{"formula": "Y₃CuAg₂Mg₃", "sg": "P6̄2m, no. 189", "xc": "GGA-PBEsol", "electronic density of states near the Fermi level (within about 0.2 eV) [states/eV per atom]": 0.855}
{"formula": "Sc₅C", "sg": "R3̄m, no. 166", "case": "+1.5% shear strain between [11-20] and [1-100]", "xc": "r²SCAN", "electronic density of states near the Fermi level (within about 0.2 eV) [states/eV per atom]": 1.373, "strain energy per atom [meV per atom]": 0.668, "shearing stress (τ) [GPa]": 0.659}
{"formula": "BaMn₂As₂", "sg": "I4/mmm, no. 139", "xc": "AM05", "electronic density of states near the Fermi level (within about 0.2 eV) [states/eV per atom]": 0.224, "maximum atom-resolved spin moment [μ_B]": 3.070, "experimental value": "ordered moment = 3.88 μB (tetragonal ThCr2Si2-type, for Mn, 10 K, neutron powder diffraction)"}
{"formula": "ZrPt₂Cu", "sg": "I4/mmm, no. 139", "xc": "HSE", "electronic density of states near the Fermi level (within about 0.2 eV) [states/eV per atom]": 0.317, "mean carrier speed at the Fermi energy [10⁵ m/s]": 6.919}